{"compound": "AgH₃NBr (0 1 0)", "space_group": "P2₁/m", "system": "thickness t = 5.9 Å", "method": "DFT-HSE06", "calculated band gap [eV]": 3.8}
{"compound": "vanadium(III) chloride", "space_group": "C2/m", "method": "rVV10", "calculated band gap [eV]": 0.0, "expt.": "VCl3 (R-3): band gap = 2.08 eV (film, 1 layer, 4.3 K, scanning tunnelling spectroscopy)"}
{"compound": "K₃H₂F (1 0 0)", "space_group": "Immm", "system": "thickness t = 3.9 Å", "method": "HISS", "calculated band gap [eV]": 4.1}
{"compound": "Fe2Ni", "space_group": "Pnma", "system": "(001) surface, 11.3 Å film", "method": "BEEF-vdW", "calculated band gap [eV]": 0.0}
{"compound": "Fe₂Pt₂Ni₅", "system": "(100) surface slab, film thickness ~12 Å, plane indexed on the ordered lattice, Mn replacing the outermost Ni atoms", "method": "DFT-PBEsol", "calculated band gap [eV]": 0.0}
{"compound": "ordered Cd₀.₂₅Zn₀.₇₅Se₀.₂₅Te₀.₇₅", "space_group": "Cm", "method": "DFT-PBEsol", "calculated band gap [eV]": 0.8}
{"compound": "MnFeCo2As2", "space_group": "Pmc21", "method": "PBEsol+SOC", "calculated band gap [eV]": 0.0}
{"compound": "Ca₂Pt₂In (1 0 0)", "space_group": "C2/c", "system": "thickness t = 14.5 Å", "method": "BEEF-vdW", "calculated band gap [eV]": 0.0}
{"compound": "arsenopyrite-type rhodium diphosphide", "method": "GW (G0W0@r2SCAN)", "calculated band gap [eV]": 0.9, "expt.": "band gap = 1.0 eV (298 K, one-figure value compiled from Landolt-Börnstein)"}
{"compound": "Zr₃NbC₂N₂", "space_group": "R-3m", "method": "vdW-DF", "calculated band gap [eV]": 0.0}
{"compound": "Ti₂Ag (1 0 1)", "space_group": "I4/mmm", "system": "thickness t = 5.6 Å", "method": "HISS", "calculated band gap [eV]": 0.0}
{"compound": "AgInSn₂ (1 1 0)", "space_group": "P4/mmm", "system": "thickness t = 9.3 Å", "method": "DFT-PBEsol", "calculated band gap [eV]": 0.0}
{"compound": "W₂IrRh (1 0 0)", "space_group": "I4/mmm", "system": "thickness t = 9.7 Å", "method": "DFT-HSE06", "calculated band gap [eV]": 0.0}
{"compound": "LaYBi (1 0 0)", "space_group": "P4/nmm", "system": "thickness t = 4.6 Å", "method": "HISS", "calculated band gap [eV]": 0.0}
{"compound": "SrPd₄Bi₂", "system": "(001) surface slab, film thickness ~11 Å, plane indexed on the ordered lattice, Sb replacing the outermost Bi atoms", "method": "DFT-HSE06", "calculated band gap [eV]": 0.0}
{"compound": "MnPd₄ (1 1 0)", "space_group": "I4/m", "system": "thickness t = 12.9 Å", "method": "PBEsol+DMFT", "remark": "not the ground state", "calculated band gap [eV]": 0.0}
{"compound": "Ni5In", "space_group": "Cmmm", "system": "(100) surface, 3.6 Å film", "method": "PBEsol+DMFT", "calculated band gap [eV]": 0.0}
{"compound": "InGaP2", "space_group": "Cm", "method": "DFT-HSE06", "calculated band gap [eV]": 1.8, "expt.": "InGaP2 (phase not stated): band gap = 1.8 eV"}
{"compound": "CoNi₂Ga₃", "space_group": "P4/mmm", "method": "DFT-HSE06", "calculated band gap [eV]": 0.0}
{"compound": "strontium zirconium selenide", "space_group": "Pnma", "method": "HISS", "calculated band gap [eV]": 1.1}
{"compound": "Cs2TlVSe4", "space_group": "I-42m", "system": "(100) surface, 12.7 Å film", "method": "DFT-HSE06", "calculated band gap [eV]": 2.2}
{"compound": "GaAlBAs3", "space_group": "Cm", "system": "(010) surface, 7.5 Å film", "method": "DFT-HSE06", "calculated band gap [eV]": 1.3}
{"compound": "Cs2SnBr4I2", "space_group": "I4/mmm", "method": "HISS", "calculated band gap [eV]": 2.3, "expt.": "Cs2SnBr4I2 (alloy, Fm-3m): band gap = 1.63 eV (film, from diffuse reflectance spectra)"}
{"compound": "Ti₂CrIr (1 1 0)", "space_group": "Fm-3m", "system": "thickness t = 4.3 Å", "method": "DFT-HSE06", "calculated band gap [eV]": 0.0}